Simulation summary

GaAl4P4As (R3m), at 2 GPa; LDA; me*: 0.32 m_e
CuIn2Sn2 (C2/c), -4.5% uniaxial strain along [010], other dimensions held; PBE (remark: doubtful: the k-mesh, or the interpolation on it, may be too coarse); electronic DOS in a window of about ±0.2 eV centered on the Fermi energy: 0.424 states/eV per atom
WVS2Te2, sheet; PBE; cell length a: 3.388 Å; b lattice parameter: 5.900 Å; average nearest-neighbor distance: 2.490 Å; out-of-plane distance between the outermost atoms: 3.291 Å; distance from tungsten to the closest atom in its first coordination shell: 2.391 Å; distance from tungsten to the furthest atom in its first coordination sphere: 2.417 Å
tetragonal K₂ZrWSe₆ (P4/mmm); PBEsol; electronic DOS in a window of about ±0.2 eV centered on the Fermi energy: 0.479 states/eV per atom
orthorhombic zirconium oxide (Pca2₁); r2SCAN; mean atomic volume: 11.4 A^3/atom; vs experimental value: volume = 11.28 Å³/atom (diffraction)
2H-carborundum; PBE; mass per unit volume: 3.170 g/cm^3; average nearest-neighbor distance: 1.893 Å; cell length a: 3.092 Å; cell length c: 5.074 Å; minimum nearest-neighbour distance for Si: 1.893 Å; vs experimental value: density = 3.2 g/cm³ (2H wurtzite, single crystal, X-ray density, X-ray diffraction), a = 3.081, c = 5.039 Å (α, wurtzite)
Pb2NbSnO6 (P4/mmm); PBEsol; mean atomic volume: 13.5 A^3/atom
monoclinic ordered Mg₀.₂Zn₀.₈O (C2/m), ε_biax = -1.5% in the (001) plane; r2SCAN; static dielectric constant κ: 20.1
TiNbO4 (I-4m2); r2SCAN; magnetization M: 0.13 μ_B/atom
tetragonal ordered NaCl₀.₈I₀.₂ (P4/mmm); PET-OMAD-S (machine-learned potential) (remark: without LO-TO splitting); highest Γ-point phonon frequency: 241 cm^-1
rhombohedral ordered Ge₀.₂₅Si₀.₇₅ (R3m); GW (G0W0@PBE); calculated direct band gap: 1.768 eV
monoclinic MgAlSe₂I (P2/m); PBEsol; Hill shear modulus: 17.24 GPa; Young's modulus E in the Hill approximation: 44.23 GPa; VRH Poisson's ratio: 0.283; polycrystalline longitudinal elastic wave velocity vl: 3.709 km/s; polycrystalline transverse sound velocity: 2.042 km/s
VSTe (P3m1); rVV10; formation energy per atom: -0.60 eV/atom
LuYO3 (P3m1), on the lattice of LaYO3; WC; calculated direct band gap: 3.572 eV
trigonal Ga₅Al₃Se₆S₂ (P3m1), ε_biax = -1% in the (0001) plane; PBE+D3(BJ); mean atomic volume: 23.5 A^3/atom
trigonal ordered Mg₀.₅Zn₀.₅O (P3m1), +1.5% uniaxial strain parallel to [112̄0]; PBEsol; cell length a: 3.265 Å; cell length c: 5.102 Å; mass per unit volume: 4.246 g/cm^3; average nearest-neighbor distance: 1.976 Å; distance from zinc to the closest atom in its first coordination shell: 1.983 Å; distance from zinc to the furthest atom in its first coordination sphere: 1.986 Å
cubic Ba₂AsSbS₆ (Fm3̄m), cell parameters taken from Ba₂ScSbS₆; PBE; electronic DOS in a window of about ±0.2 eV centered on the Fermi energy: 0.427 states/eV per atom
cubic La₃AlGe (Pm3̄m); PET-OMat-S (machine-learned potential); mean atomic volume: 37.5 A^3/atom
trigonal ordered Cd₀.₈₇₅Zn₀.₁₂₅Te (P3m1); PET-OMat-S (machine-learned potential); compression modulus: 34 GPa
Co6GeSi5 (Pmm2), -1.5% uniaxial strain along [001]; PBEsol; distance from germanium to the furthest atom in its first coordination sphere: 2.743 Å; average transverse strain: 0.415 %
monoclinic GeSiAs₂O (Cc); SevenNet-l3i5 (machine-learned potential) (remark: without LO-TO splitting); highest Γ-point phonon frequency: 760 cm^-1
RbLiAu2 (P4/mmm), at 8 GPa; PBEsol; volume change: -15.90 %
Co4SiGe3 (R3); r2SCAN; frequency of the lowest Γ-point optical mode (negative values denote imaginary frequencies): 156.3 cm^-1
tetragonal Fe₂PdNi (P4/mmm), ε_biax = +3% in the (001) plane; MACE-MPA-0 (machine-learned potential); mean atomic volume: 13.1 A^3/atom